{"compound": "Ca2RuIrSn4", "space_group": "Amm2", "system": "Ag(Ir), substituted fraction x = 1/4", "method": "r2SCAN+rVV10", "density of states within about 0.4 eV of the Fermi energy [states/eV per atom]": 0.427}
{"compound": "Li2BaMnV2O8", "space_group": "P-3", "method": "r2SCAN+rVV10", "largest single-site spin moment (m_max) [μ_B]": 4.287}
{"compound": "Sc4CSe3", "space_group": "Cmmm", "system": "Y(Sc) (12-fold site), substituted fraction x = 1/16", "method": "r2SCAN meta-GGA", "cell length a [Å]": 7.630, "lattice constant b [Å]": 10.65, "unit-cell parameter c [Å]": 3.683, "mean dopant–nearest-neighbour distance [Å]": 2.502, "volume change per atom [%]": 1.388}
{"compound": "L12 TaRh3", "space_group": "Pm-3m", "system": "vanadium substituting for Rh, substituted fraction x = 1/24", "method": "rMS-RPBEl", "density of states within about 0.4 eV of the Fermi energy [states/eV per atom]": 0.534, "electron spin polarization in an energy window around EF [%]": 2.61, "net μ_spin per cell [μ_B]": 1.065, "largest single-site spin moment (m_max) [μ_B]": 0.964}
{"compound": "Li4Pb2SnGeS4Se4", "space_group": "P2", "method": "AM05", "hole effective mass (harmonic mean over directions) [mₑ]": 0.580}
{"compound": "La2Pd4AuAl3", "space_group": "P-4m2", "system": "neutral Al(La), 40-atom supercell", "method": "DFT (PBEsol)", "density of states within about 0.4 eV of the Fermi energy [states/eV per atom]": 0.542}
{"compound": "UAuSb2", "space_group": "P4/nmm", "system": "In(Sb) (8-fold site), substituted fraction x = 1/16", "method": "PBEsol+D3(BJ)-ATM", "remark": "doubtful: it includes the strain energy of another functional's geometry", "substitution energy [eV]": 0.72}
{"compound": "Co2Pt4Ni3", "space_group": "C2/m", "method": "BEEF-vdW", "remark": "doubtful: it includes the strain energy of another functional's geometry", "formation energy [eV atom⁻¹]": -0.04}
{"compound": "Fe3CoPt4", "space_group": "P4/mmm", "system": "(110) facet, 3.8-Å-thick slab", "method": "WC", "calculated energy band gap [eV]": 0.00}
{"compound": "NbW3Se8", "space_group": "Pmm2", "system": "I(Se) (site 2 of 4), substituted fraction x = 1/16", "method": "rev-vdW-DF2", "density of states within about 0.4 eV of the Fermi energy [states/eV per atom]": 0.272}
{"compound": "BaCrP2O7", "space_group": "P-1", "system": "Ga substituting for Cr, 1 in 4", "method": "LDA+U", "net μ_spin per cell [μ_B]": 13, "largest single-site spin moment (m_max) [μ_B]": 3.782}
{"compound": "KTlTeSe4", "space_group": "Cm", "system": "neutral Te vacancy, 28-atom cell, from the pure elements", "method": "DFT (PBEsol)", "formation enthalpy [eV]": 1.34}
{"compound": "wadsleyite (Mg2SiO4)", "space_group": "Imma", "system": "Ga(Si), substituted fraction x = 1/4", "method": "HSE06 hybrid DFT", "substitution energy [eV]": 5.33}
{"compound": "Co2FeAl", "space_group": "Fm-3m", "method": "v2-sregTM", "density of states within about 0.4 eV of the Fermi energy [states/eV per atom]": 0.272, "electron spin polarization in an energy window around EF [%]": 50.71, "largest single-site spin moment (m_max) [μ_B]": 2.748, "experiment": "CoFe0.5Al0.5 (Pm-3m): ordered moment = 2.68 μB (film, 10 nm, for Fe, 300 K, XMCD sum rules)"}
{"compound": "BSe", "space_group": "Fmm2", "system": "two-dimensional structure, 2 layers thick", "method": "DFT-LDA", "remark": "doubtful: the result may owe much to the strain of another method's geometry", "ionization potential [eV]": 5.56}
{"compound": "ReMo2WB8", "space_group": "Pm", "method": "DFT (PBEsol)", "density of states within about 0.4 eV of the Fermi energy [states/eV per atom]": 0.255, "enthalpy of mixing ΔH_mix from the R3m end members MoWB4 and ReMoB4 [meV atom⁻¹]": -5.926}